First-principles data

HSE06 predicts that ordered Ge0.2Si0.8 (I-4m2) (at 0.5 GPa) has a calculated smallest direct gap of 1.047 eV.

LDA gives RbNa2H3 (Immm) (+0.75% uniaxial strain along [001]) a min. optical phonon freq. at Γ (imag. as negative) of 81.71 1/cm.

LDA gives SnGe3C2 (P3m1) (-0.8% biaxial strain in the (0001) plane) a density of states within about 0.2 eV of the Fermi energy of 0.144 states/eV per atom.

HSE06 gives GeS2 (Fdd2) (+1.6% [010] uniaxial strain) a calculated smallest direct gap of 3.639 eV, an E_strain of 1.228 meV per atom and a uniaxial stress (tension positive) of 0.847 GPa.

PBEsol predicts that Sn2AsPS6 (R3) has a calculated energy gap of 1.14 eV.

PBEsol gives B4PAsSb2 (R3m) (remark: without LO-TO splitting) an ω_max(Γ) of 759 1/cm.

r²SCAN gives rubidium lithium rhodium bromide (Rb2LiRhBr6) (P-3m1) a lattice parameter a of 7.380 Å, a c-axis length of 6.430 Å, a crystal density of 4.162 g cm⁻³, an average nearest-neighbor distance ⟨dNN⟩ of 2.746 Å, a smallest first-neighbour distance of rubidium of 3.607 Å and a d_max from Rb to its first coordination shell of 3.692 Å.

r2SCAN+rVV10 gives intermetallic V2CrMo2 (I4mm) a mean atomic volume of 13.6 Å³ per atom.

mBEEF gives ZnIn2TiO6 (R3) a formation energy per atom of -2.18 eV atom⁻¹.

PET-OMAD-S (machine-learned potential) predicts that yttrium scandium indium nitride (YScIn2N4) (P4/mmm) (under biaxial strain of +2.4% in the (001) plane) (remark: without LO-TO splitting) has an ω_max(Γ) of 523 1/cm.

PET-OMat-S (machine-learned potential) gives cadmium mercury zinc sulfide (Cd2HgZnS4) (R3m) (+1% [1-100] uniaxial strain) a min. optical phonon freq. at Γ (imag. as negative) of 27.08 1/cm.

r2SCAN+rVV10 gives MnPSe (Pmn21) a mean atomic volume of 14.4 Å³ per atom.

When BN (hexagonal layered, P63/mmc) is measured, the smallest direct gap is 6.36 eV (film, 300 K, photocurrent excitation spectroscopy). BLYP+D3(BJ) predicts that BN (F-43m) (+1% biaxial strain in the (111) plane, other dimensions held) has a calculated smallest direct gap of 8.704 eV.

vdW-DF2 gives francium potassium iodide (FrKI2) (R-3m) a calculated smallest direct gap of 3.161 eV.

r²SCAN predicts that intermetallic AuInSn (P6_3mc) has a lattice parameter a of 4.523 Å, a c-axis length of 8.230 Å, a crystal density of 9.806 g cm⁻³ and an average nearest-neighbor distance ⟨dNN⟩ of 2.838 Å.

PBEsol gives Sr6SnSiNF (F-43m) a formation energy per atom of -1.11 eV atom⁻¹.